Relaxed structures from a DFT study of interstitial N in HfSiO4 (I41/amd)

They can include metastable forms and reference structures, such as a clean host or a free molecule. Learned potentials proposed many of the starting structures, and made any amorphous part.

A periodic cell (Hf42NO168Si42, charge +4, atomic moments summing to 0.9 μB), relaxed in r2SCAN:
253
Lattice="-13.1625 0 5.9708 -6.5812 -13.1625 0 3.2906 3.2906 14.927" pbc="T T T"
O -4.501 -8.219 0.342
Si -3.298 -4.896 0.768
O -6.585 -12.739 1.153
O -6.576 -10.3 1.156
O -9.882 -12.694 1.792
O -3.318 -6.13 1.853
O -3.219 -3.688 1.875
Hf -3.19 -1.544 2.093
Si -6.574 -11.521 2.231
Si -6.703 -4.884 2.194
O -5.305 -1.833 2.576
O -7.796 -8.219 2.654
O -5.357 -8.237 2.652
O -1.229 -1.68 2.666
O -5.363 -4.538 3.213
O -11.958 -11.515 3.347
O -7.798 -11.521 3.304
O -7.783 -4.941 3.382
Hf -9.851 -11.474 3.723
Si -6.577 -8.243 3.725
Hf -3.152 -5.089 3.734
Hf -9.917 -4.945 3.738
Si -5.294 -2.933 3.732
N -7.649 -0.554 3.668
O -9.88 -9.431 4.148
O -3.286 -7.055 4.138
O -9.882 -2.844 4.114
O -3.278 -0.448 4.078
O -9.875 -6.995 4.155
O -3.689 -2.868 4.249
O -6.795 -0.419 4.539
O -13.167 -9.38 4.814
O -6.589 -9.449 4.811
O -13.171 -6.969 4.818
O -6.545 -7.002 4.786
O -0.01 -0.441 4.804
O -6.382 -2.928 4.899
Hf -6.571 -11.534 5.211
Hf -13.149 -11.34 5.242
Si -9.875 -8.215 5.232
Hf -13.19 -4.913 5.222
Si -9.857 -1.673 5.24
Si -3.338 -1.53 5.266
Hf -6.682 -5.047 5.37
O -17.665 -11.516 5.621
O -15.227 -11.514 5.604
O -11.093 -11.532 5.628
O -8.666 -11.527 5.612
O -4.535 -5.021 5.587
O -11.113 -4.914 5.637
O -2.099 -4.92 5.611
O -8.696 -4.923 5.668
O -15.235 -8.213 6.308
O -11.096 -8.219 6.305
O -8.651 -8.215 6.298
O -4.515 -8.246 6.295
O -11.06 -1.659 6.313
O -8.589 -1.68 6.255
O -2.103 -1.695 6.262
O -4.577 -1.481 6.297
Si -16.443 -11.537 6.697
Si -9.868 -11.52 6.71
Hf -6.583 -8.286 6.729
Hf -13.16 -8.18 6.743
Si -9.922 -4.93 6.743
Si -3.329 -4.944 6.699
Hf -13.121 -1.633 6.7
Hf -6.585 -1.725 6.838
O -6.599 0.406 7.031
O -13.162 -10.304 7.122
O -6.592 -10.328 7.114
O -13.165 -6.129 7.137
O -13.16 -3.697 7.135
O -0.017 0.409 7.11
O -6.619 -6.188 7.164
O -6.602 -3.773 7.188
O -3.363 -3.703 7.75
O -16.441 -10.323 7.779
O -9.879 -10.302 7.782
O -9.898 -6.15 7.806
O -3.295 -6.149 7.785
O -9.882 -3.709 7.81
O -9.857 0.401 7.767
O -3.27 0.418 7.781
Si -13.168 -11.563 8.174
Hf -16.453 -8.275 8.186
Hf -9.877 -8.226 8.212
Hf -3.29 -8.228 8.208
Si -13.13 -4.914 8.209
Hf -9.882 -1.653 8.246
Hf -3.279 -1.644 8.241
Si -0.019 1.619 8.192
Si -6.593 -4.988 8.273
O -14.385 -8.218 8.622
O -11.958 -8.221 8.62
O -7.802 -8.243 8.617
O -5.371 -8.236 8.611
O -7.792 -1.66 8.638
O -5.38 -1.668 8.64
O -1.223 -1.658 8.601
O -11.952 -1.641 8.616
O -11.951 -11.568 9.249
O -14.379 -11.562 9.258
O -18.522 -11.531 9.28
O -7.81 -4.963 9.326
O -5.364 -4.968 9.315
O -14.352 -4.934 9.298
O -11.936 -4.926 9.302
O -1.231 1.637 9.269
O 1.2 1.635 9.267
Hf -16.446 -11.537 9.692
Hf -9.88 -11.514 9.678
Si -13.169 -8.232 9.708
Si -6.586 -8.229 9.696
Hf -9.869 -4.944 9.727
Hf -3.293 -4.943 9.71
Si -13.156 -1.659 9.706
Si -6.586 -1.657 9.743
Si -0.008 -1.645 9.691
O -16.447 -9.47 10.101
O -9.891 -9.446 10.105
O -9.88 -7.014 10.113
O -3.293 -7.01 10.105
O -9.872 -2.862 10.123
O -3.288 -2.861 10.105
O -9.871 -0.44 10.111
O -3.293 -0.435 10.108
O -13.167 -9.457 10.777
O -6.586 -9.446 10.767
O -13.175 -7.013 10.786
O -6.584 -7.015 10.782
O -13.163 -2.877 10.777
O -6.586 -2.875 10.802
O -6.585 -0.435 10.803
O -0.018 -0.427 10.766
Si -16.454 -8.279 11.202
Si -9.883 -8.231 11.187
Si -3.306 -8.225 11.183
Hf -13.125 -4.948 11.222
Hf -6.579 -4.944 11.232
Si -9.87 -1.648 11.205
Si -3.291 -1.648 11.192
Hf -6.581 1.639 11.19
Hf -0.014 1.65 11.156
O -17.665 -11.527 11.596
O -15.226 -11.524 11.603
O -11.082 -4.935 11.62
O -8.653 -4.93 11.625
O -4.501 -4.926 11.62
O -2.072 -4.927 11.611
O -4.51 1.648 11.583
O -2.074 1.655 11.584
O 2.051 1.655 11.591
O -15.238 -8.245 12.274
O -11.094 -8.225 12.277
O -8.666 -8.226 12.267
O -4.511 -8.22 12.271
O -11.093 -1.648 12.274
O -8.657 -1.638 12.286
O -4.504 -1.648 12.277
O -2.081 -1.644 12.282
Si -3.291 1.657 12.646
Hf -13.164 -8.238 12.694
Hf -6.587 -8.212 12.664
Si -9.865 -4.923 12.7
Si -3.284 -4.926 12.695
Hf -13.15 -1.66 12.68
Hf -6.588 -1.647 12.706
Hf -0.005 -1.634 12.677
Si -9.868 1.642 12.676
O -13.125 -10.305 13.121
O -6.567 -10.279 13.064
O -13.168 -6.159 13.103
O -6.582 -6.145 13.111
O -13.166 -3.732 13.093
O -6.579 -3.712 13.116
O -6.533 0.429 13.133
O 0.017 0.437 13.074
O -3.275 0.449 13.746
O -16.458 -10.304 13.759
O -9.867 -10.3 13.752
O -9.876 -6.143 13.772
O -3.281 -6.142 13.776
O -9.874 -3.712 13.782
O -3.28 -3.712 13.787
O -9.875 0.432 13.764
Hf -9.875 -8.192 14.147
Hf -3.299 -1.654 14.145
Si 0.037 1.667 14.116
Hf -3.305 -8.21 14.175
Si -13.168 -4.942 14.184
Si -6.579 -4.927 14.192
Hf -9.877 -1.639 14.186
Si -6.539 1.649 14.205
O -14.373 -8.241 14.596
O -11.932 -8.233 14.614
O -7.812 -8.217 14.581
O -5.369 -8.198 14.584
O -5.357 -1.663 14.602
O -11.954 -1.645 14.583
O -7.799 -1.633 14.604
O -1.244 -1.572 14.639
O -1.172 1.673 15.207
O 1.244 1.688 15.22
O -14.392 -4.925 15.252
O -11.954 -4.94 15.265
O -7.795 -4.921 15.273
O -5.362 -4.922 15.272
O -7.792 1.644 15.262
O -5.345 1.667 15.349
Hf -3.22 1.66 15.545
Si -6.591 -8.174 15.646
Hf -9.917 1.652 15.637
Si -13.161 -8.23 15.679
Hf -9.875 -4.914 15.673
Hf -3.289 -4.946 15.679
Si -6.581 -1.639 15.672
O -9.859 -9.5 16.147
O -16.459 -9.445 16.078
O -9.839 -7.015 16.065
O -9.882 -2.845 16.091
O -3.251 -2.832 16.127
O -9.881 -0.409 16.084
O -3.455 -0.355 16.089
O -13.172 -2.854 16.749
O -13.158 -9.445 16.779
O -13.181 -7.008 16.757
O -6.594 -6.988 16.757
O -6.574 -2.837 16.773
O -6.561 -0.414 16.755
Si -9.837 -8.212 17.142
Hf -6.747 1.637 17.135
Hf -13.171 -4.914 17.157
Hf -6.583 -4.916 17.167
Si -9.889 -1.624 17.163
O -11.094 -4.917 17.578
O -8.656 -4.906 17.583
O -8.699 1.662 17.573
O -4.506 1.727 17.905
O -15.25 -8.223 18.238
O -11.089 -8.162 18.21
O -11.1 -1.624 18.249
O -8.666 -1.618 18.24
Si -9.877 -4.871 18.648
Hf -13.217 -8.16 18.653
Si -9.919 1.661 18.656
O -13.16 -6.128 19.071
O -13.172 -3.692 19.08
O -6.564 2.872 19.103
O -9.88 0.449 19.737
O -9.864 2.874 19.731
Si -13.162 -4.909 20.153
O -11.964 -1.629 20.577

A periodic cell (Hf16NO64Si16, charge +5), relaxed in r2SCAN with forces of up to 0.36 eV/Å left:
97
Lattice="6.5812 -6.5812 5.9708 6.5812 6.5812 5.9708 -6.5812 -6.5812 5.9708" pbc="T T T"
O -1.237 -1.573 2.611
O 1.178 -1.58 2.665
Si -0.055 -1.586 3.718
Hf 3.301 1.558 3.827
O 3.226 -2.893 4.167
O 3.287 -0.475 4.188
O -0.065 -2.819 4.772
O -0.064 -0.404 4.827
Hf 0.083 -4.835 5.075
Si 3.241 -1.689 5.26
O -2.045 -5.105 5.545
O 2.049 -4.989 5.647
O 4.47 -4.884 5.644
O 2.087 1.635 5.633
O 4.521 1.614 5.622
O 2.033 -1.665 6.32
O 4.458 -1.699 6.335
Si -2.024 -6.199 6.704
Si 3.255 -4.945 6.738
Hf -0.01 -1.622 6.713
Hf 6.438 -1.519 6.705
Si 3.307 1.629 6.7
Hf 6.567 4.954 6.697
O 6.595 -6.065 7.043
O 0.015 -3.735 7.046
O 6.64 0.473 7.072
O 6.603 2.903 7.089
O -0.404 -6.148 7.201
O 6.849 -3.628 7.22
O 3.29 -6.169 7.799
O 3.26 -3.731 7.817
O 3.32 0.417 7.782
O 3.303 2.848 7.768
O -3.118 -6.18 7.862
Si 6.63 1.691 8.146
Hf 3.304 -8.233 8.177
Si 6.636 -4.973 8.234
Si -0.039 -4.822 8.227
Hf 3.249 -1.664 8.211
Hf -3.388 -8.306 8.331
O -1.248 -8.291 8.563
O 1.195 -8.242 8.606
O -1.222 -1.651 8.622
O 1.202 -1.677 8.604
O 5.367 -1.583 8.628
O 7.815 -1.546 8.58
O 1.194 -4.982 9.239
O 5.389 -4.894 9.244
O 5.415 1.647 9.218
O 7.834 1.712 9.241
O 7.859 -5.01 9.282
O -1.271 -4.756 9.265
Hf 3.38 1.631 9.574
Si -0.052 -8.252 9.679
Hf 3.301 -4.941 9.691
Si 0.006 -1.643 9.693
Si 6.611 -1.59 9.694
Hf 9.87 1.654 9.691
O 9.858 -2.87 10.028
O 3.396 -9.504 10.083
O 3.239 -7.035 10.142
O 3.341 -2.837 10.14
O 3.113 -0.372 10.113
O 9.91 -0.416 10.128
O -0.106 -9.455 10.79
O -0.048 -7.015 10.755
O 0.036 -2.843 10.777
O 6.599 -2.835 10.77
O 0.013 -0.416 10.762
O 6.657 -0.395 10.812
Hf -0.167 -11.542 11.106
Si 3.358 -8.288 11.132
Hf 0.021 -4.893 11.17
Hf 6.586 -4.944 11.195
Si 9.902 -1.688 11.162
Si 3.182 -1.603 11.151
O 2.088 -4.902 11.564
O 4.525 -4.936 11.583
O 1.997 -11.091 11.784
O 1.99 -8.561 12.141
O 11.104 -1.681 12.241
O 4.508 -1.238 12.174
O 4.423 -8.232 12.34
O 2.098 -1.66 12.333
O 8.691 -1.669 12.26
Si 3.301 -4.898 12.644
N 2.066 -10.238 12.654
Hf 6.717 -1.78 12.673
O 6.619 -6.162 13.111
O 6.605 -3.752 13.09
O 2.885 -10.2 13.557
O 3.236 -6.115 13.735
O 3.349 -3.692 13.734
Si 6.625 -4.961 14.192
Hf 3.33 -8.051 14.262
O 5.356 -4.972 15.228
O 7.81 -4.914 15.322

A periodic cell (Hf16NO64Si16, charge +5), relaxed in HSE06 with forces of up to 0.42 eV/Å left:
97
Lattice="6.5812 -6.5812 5.9708 6.5812 6.5812 5.9708 -6.5812 -6.5812 5.9708" pbc="T T T"
O 1.223 -1.684 2.601
O -1.186 -1.63 2.596
Si 0.015 -1.68 3.689
Hf 3.389 1.621 3.651
O 3.349 -2.867 4.136
O 3.271 -0.431 4.093
O -0.005 -2.883 4.78
O -0.004 -0.466 4.773
Hf 0.043 -4.925 5.243
Si 3.32 -1.636 5.174
O 2.011 1.666 5.465
O -4.497 -4.954 5.59
O -2.044 -4.99 5.608
O 4.463 1.651 5.583
O 4.641 -4.994 5.682
O 2.185 -4.818 5.736
O 2.079 -1.66 6.252
O 4.521 -1.566 6.273
Hf 6.645 -1.517 6.62
Si 3.2 1.702 6.597
Si -3.263 -4.975 6.666
Hf -0.029 -1.688 6.687
Hf 6.608 4.8 6.709
Si 3.441 -4.933 6.768
O 0.062 -6.139 7.148
O 0.001 -3.723 7.116
O 6.534 0.421 7.137
O 6.579 2.815 7.132
O 6.825 -6.007 7.152
O 6.718 -3.927 7.454
O -3.287 -6.187 7.747
O 3.209 0.485 7.691
O 3.258 2.858 7.723
O 3.256 -6.129 7.847
O -3.314 -3.775 7.776
N 7.082 -5.044 7.885
O 3.757 -3.647 7.859
Hf 3.148 -1.461 8.046
Hf -3.274 -8.268 8.201
Hf 3.318 -8.283 8.166
Si 0.024 -4.917 8.2
Si 6.593 1.623 8.238
O 7.794 -1.554 8.543
O 1.235 -8.281 8.649
O 5.355 -1.816 8.591
O 1.226 -1.709 8.629
O -1.191 -1.64 8.625
O -1.185 -8.243 8.653
O 7.656 -5.172 8.959
Si 4.962 -3.375 9.183
O -1.189 -4.954 9.276
O 1.216 -4.859 9.295
O 5.37 1.568 9.28
O 7.795 1.608 9.331
O 5.168 -4.954 9.417
Si 0.024 -8.26 9.725
Si 0.003 -1.66 9.712
Si 6.688 -1.58 9.667
Hf 3.318 1.622 9.657
Hf 9.877 1.632 9.736
Hf 3.12 -5.264 9.879
O 3.312 -0.508 10.034
O 3.354 -9.541 10.081
O 3.275 -7.185 10.136
O 3.613 -2.955 10.132
O 9.845 -2.871 10.077
O 9.872 -0.438 10.146
O 6.324 -3.057 10.307
O 0.067 -7.006 10.763
O -0.014 -2.883 10.781
O 0.039 -0.462 10.817
O 6.62 -0.518 10.829
O 0.002 -9.441 10.858
Hf 0.038 -11.551 10.988
Si 3.311 -8.398 11.212
Hf 6.473 -5.079 11.236
Hf -0.056 -4.925 11.197
Si 9.874 -1.67 11.186
Si 3.376 -1.648 11.19
O 4.438 -5.082 11.7
O 2.015 -5.017 11.674
O 2.118 -1.745 12.191
O 8.635 -1.714 12.245
O 2.082 -8.342 12.257
O 4.511 -8.299 12.284
O 11.094 -1.657 12.264
O 4.572 -1.646 12.271
Si 3.232 -4.994 12.768
Hf 6.608 -1.594 12.812
O 6.556 -3.733 12.978
O 6.594 -6.178 13.076
O 3.236 -6.198 13.83
O 3.26 -3.754 13.791
Si 6.574 -4.918 14.098
Hf 3.337 -8.247 14.193
O 5.382 -4.926 15.203
O 7.794 -4.921 15.173

A periodic cell (Hf16NO64Si16, charge +4, net moment 1 μB), relaxed in HSE06 with forces of up to 0.16 eV/Å left:
97
Lattice="6.5812 -6.5812 5.9708 6.5812 6.5812 5.9708 -6.5812 -6.5812 5.9708" pbc="T T T"
O -1.236 -1.619 2.618
O 1.172 -1.588 2.665
Si -0.054 -1.589 3.718
Hf 3.29 1.571 3.825
O 3.23 -2.882 4.176
O 3.269 -0.472 4.196
O -0.046 -2.814 4.771
O -0.037 -0.407 4.818
Hf 0.073 -4.836 5.071
Si 3.262 -1.68 5.271
O -2.03 -5.128 5.549
O 2.04 -4.978 5.648
O 4.439 -4.9 5.624
O 2.083 1.649 5.629
O 4.501 1.64 5.627
O -4.504 -4.849 5.965
O 2.052 -1.666 6.324
O 4.48 -1.687 6.326
Si -1.996 -6.223 6.704
Si 3.244 -4.935 6.729
Hf -0.014 -1.619 6.72
Hf 6.533 -1.588 6.703
Si 3.296 1.646 6.703
Hf 6.557 4.952 6.687
O 6.552 -6.109 7.084
O 0.009 -3.745 7.051
O 6.598 -3.699 7.146
O 6.619 0.464 7.08
O 6.61 2.889 7.083
O -0.399 -6.153 7.222
O -3.517 -3.717 7.497
O 3.282 -6.16 7.773
O 3.266 -3.733 7.811
O 3.304 0.44 7.778
O 3.291 2.857 7.778
O -3.082 -6.195 7.867
Si 6.619 1.679 8.137
Hf 3.304 -8.218 8.187
Si 6.576 -4.94 8.21
Si -0.046 -4.82 8.234
Hf 3.271 -1.652 8.203
Hf -3.387 -8.295 8.339
O -1.238 -8.313 8.566
O 1.196 -8.203 8.593
O 1.192 -1.668 8.61
O -1.233 -1.641 8.613
O 5.357 -1.564 8.649
O 7.789 -1.62 8.603
O 1.187 -4.98 9.234
O 7.839 -4.952 9.231
O 5.412 1.676 9.214
O 7.822 1.707 9.231
O 5.381 -4.931 9.289
O -1.272 -4.749 9.267
Hf 3.369 1.653 9.579
Si -0.04 -8.232 9.672
Hf 3.302 -4.942 9.688
Si -0.012 -1.631 9.688
Si 6.589 -1.6 9.705
Hf 9.875 1.648 9.688
O 9.851 -2.87 9.998
O 3.308 -7.022 10.082
O 3.335 -2.827 10.145
O 3.114 -0.368 10.107
O 9.879 -0.425 10.103
O 3.288 -9.485 10.159
O -0.085 -6.998 10.726
O -0.008 -9.431 10.776
O 0.029 -2.833 10.768
O 6.566 -2.835 10.785
O -0.001 -0.409 10.762
O 6.665 -0.403 10.812
Si 9.894 -1.691 11.129
Si 3.178 -1.592 11.143
Hf -0.169 -11.507 11.171
Si 3.295 -8.211 11.168
Hf 0.01 -4.912 11.172
Hf 6.579 -4.945 11.188
O 2.093 -4.911 11.566
O 4.52 -4.92 11.602
O 2.057 -8.173 12.232
O 8.696 -1.683 12.239
O 11.087 -1.68 12.218
O 4.511 -1.239 12.158
O 4.464 -8.218 12.296
O 2.103 -1.641 12.327
N 2.244 -10.469 12.624
Si 3.296 -4.883 12.647
Hf 6.719 -1.777 12.675
O 6.618 -6.148 13.129
O 6.626 -3.756 13.108
O 3.334 -3.678 13.726
O 3.27 -6.075 13.756
Hf 3.28 -8.052 14.172
Si 6.632 -4.955 14.216
O 5.367 -4.935 15.245
O 7.81 -4.914 15.348

A periodic cell (Hf16NO64Si16, charge +3), relaxed in HSE06 with forces of up to 0.24 eV/Å left:
97
Lattice="6.5812 -6.5812 5.9708 6.5812 6.5812 5.9708 -6.5812 -6.5812 5.9708" pbc="T T T"
N 0.498 0.488 2.539
O -1.17 -1.636 2.609
O 1.258 -1.804 2.665
Si 0.025 -1.622 3.718
Hf 3.382 1.612 3.688
O 3.281 -0.457 4.126
O 3.394 -2.892 4.191
O -0.021 -2.843 4.802
O -0.005 -0.435 4.845
Hf -0.013 -4.912 5.208
Si 3.329 -1.652 5.231
O 2.059 1.622 5.542
O -4.504 -4.897 5.622
O -2.081 -4.945 5.622
O 4.488 1.633 5.608
O 4.567 -5.132 5.651
O 2.102 -4.897 5.663
O 2.098 -1.68 6.312
O 4.526 -1.548 6.337
Hf 6.674 -1.567 6.563
Si -3.291 -4.953 6.702
Si 3.332 -5.049 6.668
Hf -0.021 -1.654 6.701
Si 3.248 1.667 6.657
Hf 6.6 4.804 6.709
O 6.35 -3.652 7.043
O 0.016 -6.143 7.098
O 0.002 -3.716 7.123
O 6.529 0.397 7.142
O 6.578 2.797 7.105
O 6.959 -6.159 7.272
O 3.672 -3.7 7.668
O 3.264 2.864 7.742
O -3.273 -6.181 7.768
O -3.279 -3.76 7.805
O 3.247 0.47 7.767
O 3.265 -6.117 7.857
Hf -3.262 -8.273 8.196
Hf 3.318 -8.248 8.179
Si 0.013 -4.937 8.177
Si 5.265 -3.628 8.198
Hf 3.139 -1.501 8.196
Si 6.578 1.612 8.217
O 7.759 -1.637 8.541
O -1.187 -8.207 8.578
O 1.243 -8.212 8.584
O 1.171 -1.611 8.627
O 5.344 -2.035 8.722
O -1.227 -1.618 8.652
O 7.721 -5.133 8.979
O -1.188 -4.96 9.275
O 1.221 -4.891 9.261
O 5.357 1.634 9.272
O 7.786 1.623 9.294
O 5.258 -4.709 9.361
Si 0.028 -8.206 9.636
Si 6.688 -1.69 9.729
Si -0.029 -1.607 9.733
Hf 9.872 1.618 9.699
Hf 3.299 1.662 9.694
Hf 3.189 -5.034 9.84
O 3.337 -9.455 10.075
O 3.335 -7.052 10.134
O 3.193 -2.885 10.055
O 9.851 -2.89 10.105
O 3.308 -0.454 10.086
O 9.841 -0.462 10.104
O 0.028 -9.41 10.717
O 0.049 -6.992 10.722
O 6.54 -0.456 10.728
O -0.009 -2.86 10.77
O 6.753 -2.917 10.76
O 0.025 -0.423 10.851
Hf 0.032 -11.471 11.135
Si 3.341 -8.281 11.183
Hf -0.031 -4.925 11.182
Si 3.287 -1.69 11.163
Si 9.88 -1.669 11.181
Hf 6.535 -4.955 11.263
O 2.043 -4.993 11.651
O 4.465 -4.974 11.653
O 2.11 -8.278 12.23
O 4.523 -1.732 12.21
O 4.512 -8.266 12.292
O 2.092 -1.677 12.263
O 8.678 -1.623 12.264
O 11.103 -1.648 12.255
Si 3.262 -4.974 12.734
Hf 6.6 -1.64 12.671
O 6.581 -6.144 13.106
O 6.575 -3.733 13.089
O 3.267 -6.186 13.788
O 3.283 -3.761 13.792
Hf 3.305 -8.256 14.187
Si 6.578 -4.932 14.18
O 5.381 -4.934 15.267
O 7.794 -4.932 15.251

A periodic cell (Hf16NO64Si16, charge +2, net moment 1 μB), relaxed in HSE06 with forces of up to 0.20 eV/Å left:
97
Lattice="6.5812 -6.5812 5.9708 6.5812 6.5812 5.9708 -6.5812 -6.5812 5.9708" pbc="T T T"
O 0.359 0.358 1.3
O 1.282 -1.916 2.642
O -1.174 -1.639 2.603
N 0.471 0.377 2.632
Si 0.065 -1.524 3.668
Hf 3.288 1.595 3.683
O 3.262 -0.475 4.121
O 3.411 -2.906 4.197
O -0.003 -2.792 4.777
O -0.014 -0.427 4.888
Hf -0.012 -4.862 5.19
Si 3.334 -1.662 5.228
O 4.559 -5.138 5.645
O -4.498 -4.906 5.618
O -2.08 -4.934 5.625
O 2.057 1.634 5.58
O 4.479 1.621 5.603
O 2.099 -4.889 5.662
O 2.107 -1.688 6.314
O 4.531 -1.545 6.332
Hf 6.67 -1.565 6.561
Si -3.295 -4.962 6.706
Si 3.33 -5.044 6.668
Hf -0.023 -1.641 6.68
Si 3.26 1.668 6.669
Hf 6.621 4.855 6.711
O 6.365 -3.648 7.045
O 0.012 -6.136 7.091
O -0.008 -3.709 7.114
O 6.522 0.399 7.148
O 6.561 2.804 7.082
O 3.69 -3.697 7.657
O -3.272 -6.194 7.76
O -3.316 -3.764 7.801
O 3.263 0.466 7.776
O 3.277 2.867 7.751
O 3.252 -6.112 7.858
Hf -3.272 -8.28 8.184
Hf 3.335 -8.244 8.179
Si -0.015 -4.934 8.174
Si 5.287 -3.642 8.203
Hf 3.151 -1.51 8.193
Si 6.58 1.634 8.207
O 7.762 -1.624 8.54
O -1.189 -8.21 8.58
O 1.251 -8.21 8.588
O -1.231 -1.621 8.649
O 1.179 -1.614 8.618
O 5.353 -2.036 8.713
O 7.702 -5.164 9.157
O -1.221 -4.956 9.264
O 1.204 -4.882 9.254
O 7.794 1.638 9.282
O 5.36 1.657 9.27
O 5.229 -4.687 9.385
Si 0.03 -8.219 9.637
Si 6.689 -1.668 9.728
Si -0.026 -1.612 9.72
Hf 9.883 1.617 9.69
Hf 3.297 1.667 9.697
Hf 3.182 -5.029 9.845
O 3.196 -2.881 10.039
O 3.333 -9.455 10.077
O 3.339 -7.048 10.133
O 9.839 -2.892 10.102
O 3.321 -0.452 10.085
O 9.84 -0.463 10.101
O 0.03 -9.422 10.723
O 0.048 -6.994 10.719
O 6.543 -0.425 10.716
O -0.006 -2.858 10.758
O 6.752 -2.885 10.771
O 0.033 -0.422 10.831
Hf 0.037 -11.501 11.18
Si 3.34 -8.279 11.182
Hf -0.054 -4.916 11.171
Hf 6.556 -4.946 11.223
Si 3.302 -1.695 11.154
Si 9.88 -1.672 11.179
O 4.467 -4.981 11.647
O 2.037 -4.992 11.652
O 2.105 -8.272 12.224
O 2.11 -1.704 12.247
O 4.538 -1.728 12.2
O 11.104 -1.65 12.247
O 4.506 -8.276 12.296
O 8.681 -1.616 12.266
Si 3.268 -4.981 12.727
Hf 6.603 -1.634 12.674
O 6.586 -6.142 13.114
O 6.579 -3.721 13.094
O 3.264 -6.196 13.782
O 3.311 -3.769 13.787
Hf 3.303 -8.264 14.183
Si 6.583 -4.926 14.182
O 5.384 -4.941 15.273
O 7.803 -4.93 15.256

A periodic cell (Hf16NO64Si16, net moment 1 μB), relaxed in HSE06 with forces of up to 0.29 eV/Å left:
97
Lattice="6.5812 -6.5812 5.9708 6.5812 6.5812 5.9708 -6.5812 -6.5812 5.9708" pbc="T T T"
N 0.436 0.323 1.517
O 1.253 -1.81 2.698
O -1.191 -1.654 2.653
Si 0.023 -1.659 3.732
Hf 3.335 1.665 3.754
O 3.314 -2.834 4.125
O 3.291 -0.411 4.15
O -0.035 -2.845 4.838
O 0.056 -0.411 4.773
Hf -0.016 -4.92 5.231
Si 3.306 -1.633 5.214
O 4.437 -4.8 5.545
O -4.539 -4.934 5.64
O -2.103 -4.945 5.639
O 2.046 -4.916 5.641
O 4.527 1.652 5.649
O 2.104 1.648 5.678
O 2.095 -1.65 6.291
O 4.522 -1.632 6.29
Si -3.318 -4.93 6.715
Si 3.283 -4.91 6.69
Hf 0.015 -1.638 6.708
Hf 6.595 -1.625 6.709
Si 3.32 1.648 6.736
Hf 6.591 4.906 6.709
O 5.806 -6.221 6.884
O -0.003 -6.131 7.13
O -0.004 -3.708 7.138
O 6.598 -3.733 7.101
O 6.594 0.431 7.137
O 6.58 2.841 7.11
O -3.324 -6.13 7.81
O 3.288 -6.138 7.756
O -3.278 -3.707 7.776
O 3.313 -3.717 7.79
O 3.32 0.431 7.805
O 3.297 2.854 7.819
Hf -3.293 -8.224 8.205
Hf 3.308 -8.227 8.192
Si 0.019 -4.921 8.208
Hf 3.307 -1.642 8.203
Si 6.576 1.649 8.208
Si 6.692 -4.77 8.322
O -1.203 -8.201 8.619
O 1.227 -8.207 8.617
O 1.235 -1.655 8.6
O -1.191 -1.621 8.62
O 5.387 -1.645 8.617
O 7.804 -1.644 8.628
O -1.188 -4.925 9.291
O 1.238 -4.928 9.276
O 5.425 -4.883 9.307
O 5.365 1.659 9.285
O 7.784 1.664 9.285
O 7.861 -4.685 9.408
Si 0.012 -8.2 9.687
Hf 3.318 -4.931 9.682
Si 0.032 -1.635 9.686
Si 6.589 -1.623 9.706
Hf 3.289 1.647 9.71
Hf 9.848 1.669 9.687
O 3.297 -9.431 10.122
O 3.315 -7.004 10.099
O 3.319 -2.859 10.11
O 9.893 -2.842 10.094
O 3.286 -0.436 10.117
O 9.897 -0.416 10.134
O 0.079 -0.415 10.743
O 0.006 -9.418 10.758
O 0.018 -6.999 10.777
O 0.025 -2.852 10.758
O 6.56 -2.817 10.805
O 6.584 -0.402 10.768
Hf -0.051 -11.477 11.114
Si 3.304 -8.211 11.187
Hf 0.025 -4.926 11.187
Hf 6.611 -4.907 11.225
Si 3.302 -1.65 11.193
Si 9.875 -1.651 11.189
O 2.097 -4.934 11.599
O 4.521 -4.945 11.606
O 2.087 -8.21 12.262
O 4.514 -8.194 12.268
O 11.068 -1.765 12.267
O 2.097 -1.694 12.272
O 4.512 -1.619 12.271
O 8.654 -1.636 12.257
Si 3.307 -4.937 12.679
Hf 6.585 -1.618 12.683
O 6.601 -6.14 13.093
O 6.585 -3.707 13.099
O 3.285 -6.145 13.762
O 3.319 -3.725 13.755
Hf 3.31 -8.218 14.181
Si 6.591 -4.925 14.161
O 5.374 -4.93 15.231
O 7.793 -4.91 15.244
